How well do first-principles methods describe cubic K3Bi (Fm-3m)?

Lattice constant a: calculated: r2SCAN 8.607 Å; PBEsol 8.548 Å | experiment: 8.805 Å (powder X-ray diffraction)